Simulation summary

When AlNbN₂ (space group P3̄m1) (biaxial ε_∥ = -2.4%, (0001) plane) is calculated with GGA-PBEsol, the calculated E_g is 0.00 eV.
When GaScN₂ (space group P3m1) ((112̄0)-plane biaxial strain: +4.5%, cell clamped out of plane) is calculated with GGA-PBEsol, the calculated E_g is 1.70 eV.
When Zr₂Pb₃O₇ (space group I4/mmm) (under 3 GPa) is calculated with r²SCAN, the calculated E_g is 2.46 eV.
When M'-YTaO4 (space group P2/c) (-2.25% biaxial strain in the (001) plane, other dimensions held) is calculated with HSE, the calculated E_g is 5.63 eV. Experimentally, YTaO4 (P2/c) has an optical gap of 5.1 eV (at an unstated temperature, from absorption and luminescence, on a powder).
We ran HSE on a two-dimensional structure of MoSe₂ and found that its calculated E_g is 2.16 eV.
We ran HSE06@PBE on SnZn₂GeO₆ (space group R3) (uniaxial strain ∥ [0001]: +1.5%) and found that its calculated E_g is 3.14 eV.
We ran HSE06@PBE on Al₂Te₃ (space group P6₁) (under 2 GPa) and found that its calculated E_g is 1.48 eV. Experiment gives Al2Te3 (phase not stated) at ambient pressure a band gap of 2.4 eV.
When CoZrGe₂Si₂ (space group C2) is calculated with GGA-PBEsol, the calculated E_g is 0.00 eV.